Computed values

* Zr3Si3N8 in R3, under biaxial strain of -1.2% in the (0001) plane: PBEsol unit-cell parameter a 9.071 angstrom, c 6.742 angstrom, density 4.873 g/cm3, average distance from each atom to its closest neighbor 1.808 angstrom, smallest first-neighbour distance of silicon 1.714 angstrom, maximum first-shell Si–neighbour separation r_max 1.800 angstrom
* Ti2WNbO8 in Immm: r2SCAN unit-cell parameter a 5.840 angstrom, unit-cell parameter b 6.627 angstrom, c 6.819 angstrom, density 6.297 g/cm3, average distance from each atom to its closest neighbor 1.975 angstrom, smallest first-neighbour distance of titanium 1.961 angstrom
* BiSbTe3 in C2/m: PBE+D3(BJ) unit-cell parameter a 15.30 angstrom, unit-cell parameter b 4.272 angstrom, c 9.700 angstrom, density 7.497 g/cm3, average distance from each atom to its closest neighbor 2.934 angstrom, interaxial angle β in the conventional cell 94.31 degrees
* Bi2CoGeO6 in R3: LDA unit-cell parameter a 5.493 angstrom, c 13.24 angstrom, density 9.294 g/cm3, average distance from each atom to its closest neighbor 1.999 angstrom, smallest first-neighbour distance of germanium 1.875 angstrom, maximum first-shell Ge–neighbour separation r_max 1.945 angstrom
* Si7C6Ge in R3m, pressure: 8 GPa: rev-vdW-DF2 unit-cell parameter a 3.030 angstrom, c 59.20 angstrom, density 3.613 g/cm3, average distance from each atom to its closest neighbor 1.904 angstrom, smallest first-neighbour distance of silicon 1.856 angstrom, maximum first-shell Si–neighbour separation r_max 1.895 angstrom
* VPbLiF6 in P-31c: PBE+U unit-cell parameter a 5.342 angstrom, c 10.64 angstrom
* Hf2ZrSiO8 in P-4m2, at 1.5 GPa: PBE unit-cell parameter a 3.494 angstrom, c 10.63 angstrom, density 7.736 g/cm3, average distance from each atom to its closest neighbor 1.992 angstrom
* Ga3InO6 in Cm: PBE unit-cell parameter a 12.55 angstrom, unit-cell parameter b 3.164 angstrom, c 6.147 angstrom, density 5.904 g/cm3, average distance from each atom to its closest neighbor 1.933 angstrom, interaxial angle β in the conventional cell 104.6 degrees
* HfZr4O10 in R-3m, pressure: 8 GPa: PBEsol unit-cell parameter a 3.543 angstrom, c 43.40 angstrom, density 7.427 g/cm3, average distance from each atom to its closest neighbor 2.167 angstrom, smallest first-neighbour distance of hafnium 2.157 angstrom, maximum first-shell Hf–neighbour separation r_max 2.166 angstrom
* 2H-GaAgO2, under biaxial strain of -2.4% in the (0001) plane: PBE unit-cell parameter a 2.966 angstrom, c 12.63 angstrom, density 7.235 g/cm3, average distance from each atom to its closest neighbor 2.032 angstrom, smallest first-neighbour distance of silver 2.118 angstrom, maximum first-shell Ag–neighbour separation r_max 2.118 angstrom
* Ni3SrGe2 in P6_3/mmc: PBE unit-cell parameter a 4.056 angstrom, c 14.22 angstrom
* ZrO2 in Pca2_1, under biaxial strain of -3.6% in the (100) plane: PBE unit-cell parameter a 5.451 angstrom, unit-cell parameter b 4.915 angstrom, c 4.944 angstrom, density 6.179 g/cm3, average distance from each atom to its closest neighbor 2.049 angstrom, smallest first-neighbour distance of zirconium 2.016 angstrom [measured: ZrO2 (Pca21): a = 5.26, b = 5.068, c = 5.077 Å (diffraction, on the paper's own axes); unstrained ZrO2 (monoclinic, P21/c): density = 5.83 g/cm³ (theoretical density)]
* Ta in Im-3m: PBEsol unit-cell parameter a 3.283 angstrom, density 16.98 g/cm3, average distance from each atom to its closest neighbor 2.843 angstrom [measured: a = 3.31 Å (bcc), density = 16.69 g/cm³ (given as specific gravity)]
* Ru2LaGe2 in I4/mmm, under biaxial strain of -2% in the (110) plane: PBEsol unit-cell parameter a 4.256 angstrom, c 9.851 angstrom, density 9.056 g/cm3, average distance from each atom to its closest neighbor 2.583 angstrom, smallest first-neighbour distance of lanthanum 3.237 angstrom, maximum first-shell La–neighbour separation r_max 3.613 angstrom [measured: unstrained Ru2LaGe2 (CeAl2Ga2 type, I4/mmm): a = 4.288, c = 10.133 Å]
* I-AuBr: PBE+D3(BJ) unit-cell parameter a 7.021 angstrom, density 8.165 g/cm3 [measured: a = 6.94, c = 9.252 Å (diffraction); AuBr (phase not stated): density = 7.9 g/cm³]
* Ti2ZrPb3O9 in P4mm, under biaxial strain of +1% in the (001) plane: PBEsol unit-cell parameter a 3.993 angstrom, c 12.39 angstrom, density 8.010 g/cm3, average distance from each atom to its closest neighbor 2.053 angstrom, smallest first-neighbour distance of zirconium 1.978 angstrom, maximum first-shell Zr–neighbour separation r_max 2.049 angstrom
* Sn2GeSi in P2_1/m: r2SCAN unit-cell parameter a 7.430 angstrom, unit-cell parameter b 4.292 angstrom, c 7.431 angstrom, density 5.026 g/cm3, average distance from each atom to its closest neighbor 2.506 angstrom, interaxial angle β in the conventional cell 109.5 degrees
* anatase TiO2 in I4_1/amd, under biaxial strain of -1.5% in the (001) plane: PBEsol unit-cell parameter a 3.716 angstrom, c 9.788 angstrom, density 3.925 g/cm3, average distance from each atom to its closest neighbor 1.911 angstrom, smallest first-neighbour distance of oxygen 1.911 angstrom, maximum first-shell O–neighbour separation r_max 2.001 angstrom [measured: unstrained TiO2 (anatase, I41/amd): a = 3.79, c = 9.51 Å, density = 3.84 g/cm³ (specific gravity)]
* CdYCsSe3 in Cmcm, under biaxial strain of -1% in the (010) plane: PBE unit-cell parameter a 4.259 angstrom, unit-cell parameter b 16.46 angstrom, c 11.10 angstrom, density 4.877 g/cm3, average distance from each atom to its closest neighbor 2.859 angstrom, smallest first-neighbour distance of cadmium 2.615 angstrom [measured: CdYCsSe3 (Cmcm): a = 4.239, b = 15.819, c = 11.064 Å (153 K, diffraction, on the paper's own axes); unstrained CdYCsSe3 (orthorhombic, Cmcm): density = 5.114 g/cm³ (153 K, calculated from X-ray cell)]
* MoW2Ta2N5 in C2, pressure: 6 GPa: PBEsol unit-cell parameter a 6.375 angstrom, unit-cell parameter b 4.962 angstrom, c 6.400 angstrom, density 14.69 g/cm3, average distance from each atom to its closest neighbor 2.167 angstrom, smallest first-neighbour distance of nitrogen 2.161 angstrom
* AlRuLa2O6 in P4/mmm: PBEsol unit-cell parameter a 3.853 angstrom, c 7.693 angstrom, density 7.297 g/cm3, average distance from each atom to its closest neighbor 2.057 angstrom, smallest first-neighbour distance of lanthanum 2.706 angstrom, maximum first-shell La–neighbour separation r_max 2.739 angstrom
* alpha-B, +1.5% axial strain in the [1-100] direction: PBEsol unit-cell parameter a 4.929 angstrom, c 12.49 angstrom, density 2.480 g/cm3, average distance from each atom to its closest neighbor 1.723 angstrom, smallest first-neighbour distance of boron 1.668 angstrom, maximum first-shell B–neighbour separation r_max 2.028 angstrom [measured: unstrained B (α-rhombohedral, R-3m): a = 4.908, c = 12.567 Å; unstrained B (β-rhombohedral, R-3m): density = 2.35 g/cm³ (293 K)]
* γ-Ni3Mo: PBEsol unit-cell parameter a 4.179 angstrom, unit-cell parameter b 4.964 angstrom, c 4.405 angstrom, density 9.886 g/cm3, average distance from each atom to its closest neighbor 2.475 angstrom, smallest first-neighbour distance of nickel 2.468 angstrom [measured: a = 5.06 Å (oP8, on the paper's own axes)]
* Ga2TeS in P-6m2: PBE+D3(BJ) unit-cell parameter a 3.849 angstrom, c 16.00 angstrom, density 4.837 g/cm3, average distance from each atom to its closest neighbor 2.472 angstrom, smallest first-neighbour distance of sulfur 2.421 angstrom, maximum first-shell S–neighbour separation r_max 2.421 angstrom
* CoB in Pnma, +1% uniaxial strain along [100]: PBEsol unit-cell parameter a 5.128 angstrom, unit-cell parameter b 3.039 angstrom, c 3.873 angstrom, density 7.674 g/cm3, average distance from each atom to its closest neighbor 1.953 angstrom, smallest first-neighbour distance of cobalt 2.069 angstrom [measured: CoB (Pnma): a = 5.247, b = 3.045, c = 3.954 Å (Guinier powder XRD, on the paper's own axes); unstrained CoB (Pnma): density = 7.25 g/cm³ (291 K)]
* SnK4O4 in P-1, under biaxial strain of -1.5% in the (001) plane: PBEsol unit-cell parameter a 6.390 angstrom, unit-cell parameter b 6.392 angstrom, c 9.896 angstrom, density 3.186 g/cm3, average distance from each atom to its closest neighbor 2.276 angstrom, smallest first-neighbour distance of tin 1.968 angstrom [measured: unstrained SnK4O4 (P-1): density = 3.12 g/cm³]
* AlGa3As4 in Amm2, pressure: 2 GPa: PBE unit-cell parameter a 4.038 angstrom, unit-cell parameter b 8.068 angstrom, c 11.39 angstrom, density 4.796 g/cm3, average distance from each atom to its closest neighbor 2.466 angstrom, smallest first-neighbour distance of aluminum 2.460 angstrom
* AlInSe3 in C2/m, +1.5% axial strain in the [100] direction: PBEsol unit-cell parameter a 16.58 angstrom, unit-cell parameter b 3.912 angstrom, c 7.614 angstrom, density 5.226 g/cm3, average distance from each atom to its closest neighbor 2.550 angstrom, smallest first-neighbour distance of indium 2.549 angstrom
* NbTaO5 in Pmm2, -1% axial strain in the [001] direction: PBE unit-cell parameter a 3.869 angstrom, unit-cell parameter b 7.505 angstrom, c 6.159 angstrom, density 6.571 g/cm3, average distance from each atom to its closest neighbor 1.938 angstrom, smallest first-neighbour distance of oxygen 1.909 angstrom
* InGaPAs in R3m: PBE unit-cell parameter a 4.131 angstrom, c 20.41 angstrom, density 4.795 g/cm3, average distance from each atom to its closest neighbor 2.506 angstrom
* NbPbLaKO6 in F-43m, pressure: 2.5 GPa: PBEsol unit-cell parameter a 8.317 angstrom, density 6.629 g/cm3, average distance from each atom to its closest neighbor 2.173 angstrom, mean Pb-site bond distance (CN = 6) 2.210 angstrom
* Cs2SiSe3 in C2/m: PBEsol unit-cell parameter a 14.12 angstrom, unit-cell parameter b 7.310 angstrom, c 10.25 angstrom, density 4.064 g/cm3, average distance from each atom to its closest neighbor 2.691 angstrom, interaxial angle β in the conventional cell 124.9 degrees